Simulation summary

We ran HSE on YScN2(100) surface in P4/nmm (10.1 Å thick layer) and found that its ionization potential (IP) is 3.56 eV.
We ran r²SCAN on ordered Hf0.25Zr0.75N in Imm2 and found that its heat of formation is -1.89 eV atom⁻¹.
When InGa2Al2As5 in R3m is calculated with GGA-PBEsol, the B0 is 66 GPa.
We ran GGA-PBE on bct Sn(110) surface in I4/mmm (20.1 Å thick layer) and found that its density of states within about 0.2 eV of the Fermi energy is 0.589 states/eV per atom.
We ran GGA-PBEsol on vanadium at the Nb position in D022 NbAl3 (1/9 substitution) and found that its density of states within about 0.4 eV of the Fermi energy is 0.169 states/eV per atom.
We ran SCAN on the point defect In_{Ge} in ordered PdGe0.5Si0.5 in Pmn2_1 (12.5% In doping) and found that its density of states within about 0.4 eV of the Fermi energy is 0.258 states/eV per atom.
When IrCoNiCu in Pmm2 is calculated with PET-OMat-S (machine-learned potential) (remark: without LO-TO splitting), the highest-frequency Γ mode without LO–TO splitting is 252 cm-1.
When the (11-20) surface of TiNbN2 in P-6m2 (8.8 Å film) is calculated with GGA-PBE, the ⟨dNN⟩ is 2.089 Å, the film thickness (nucleus to nucleus) is 7.219 Å and the closest atom–atom distance is 1.969 Å.
When the point defect B_{C} in Ge7C in P-3m1 (25% B doping) is calculated with optB86b-vdW, the density of states within about 0.4 eV of the Fermi energy is 0.154 states/eV per atom.
When BaCaZr2O6 in Fm-3m is calculated with GGA-PBE, the Debye temperature from elastic constants is 560.1 K.
When C49 TiSi2(100) surface (7.0 Å thick layer) is calculated with GGA-PBEsol, the ⟨dNN⟩ is 2.465 Å, the film thickness (nucleus to nucleus) is 5.380 Å and the closest atom–atom distance is 2.417 Å.
When ordered NbS1.5Se0.5 in P3m1 is calculated with PBE+D3(BJ), the cell parameter a is 3.332 Å and the unit cell dimension c is 12.07 Å.
We ran SCAN on CdPbO2 in P21/m (remark: doubtful: it includes the strain energy of another functional's geometry) and found that its heat of formation is -1.08 eV atom⁻¹.
When the (100) surface of SrSc2HfGe2 in I4mm (8.5 Å film) is calculated with SevenNet-l3i5 (machine-learned potential), the surface energy σ is 0.70 J m-2.
We ran SCAN on the point defect Ga_{Si} (site 2 of 3) in PbSiC2 in P3m1 (1/9 substitution) and found that its calculated max. energy gap near EF is 0.369 eV and its calculated HOMO-LUMO gap is 0.000 eV.
When Ga substituting for Sn in SnSi4C5 in P3m1 (1 in 4) is calculated with GGA-PBE (remark: doubtful), the substitutional energy is -1.07 eV.
We ran GGA-PBEsol on Fe substituting for Pd in RuPd2NiGe2 in P-4m2 (1 in 8) and found that its unit cell dimension c is 6.335 Å, its mean distance between the dopant and its 13 nearest neighbours is 2.871 Å and its ΔV_atom/V_atom is -0.423 %.
When a 2D slab of NbMoS4 in Cm (2 ML) is calculated with revPBE, the density of states within about 0.2 eV of the Fermi energy is 0.520 states/eV per atom.
We ran GFN1-xTB (tight binding) on ordered GaAs0.75P0.25 in P-43m and found that its G_Hill is 29.39 GPa, its polycrystalline Young's modulus (Hill) is 75.92 GPa, its mixing energy relative to GaP and GaAs in the F-43m structure is -14.63 meV atom⁻¹, its Poisson's ratio (Voigt–Reuss–Hill average) is 0.291, its empirical-model Hv is 4.438 GPa and its vL (polycrystal) is 4.609 km/s.
When ordered InSb0.75As0.25 in R3m is calculated with GGA-PBE, the cell parameter a is 18.47 Å and the unit cell dimension c is 11.30 Å.
We ran r²SCAN on rutile-type RhO2 and found that its cell parameter a is 4.489 Å and its unit cell dimension c is 3.091 Å. Experiment gives it a = 4.487, c = 3.089 Å (powder X-ray diffraction).
We ran GGA-PBEsol on the point defect Zn_{Al} in D03 Fe3Al (1/8 substitution) and found that its cell parameter a is 5.662 Å, its mean distance between the dopant and its 8 nearest neighbours is 2.445 Å and its ΔV_atom/V_atom is 0.119 %.
We ran GFN1-xTB (tight binding) on InGa5P3As3 in Cm and found that its B0 is 65 GPa.
We ran r²SCAN on the point defect Au_{Hg} (site 2 of 3) in MgCd2Hg3Te6 in P3m1 (16.7% Au doping) and found that its cell parameter a is 4.621 Å, its unit cell dimension c is 22.45 Å, its mean distance between the dopant and its 4 nearest neighbours is 2.751 Å and its ΔV_atom/V_atom is -1.584 %.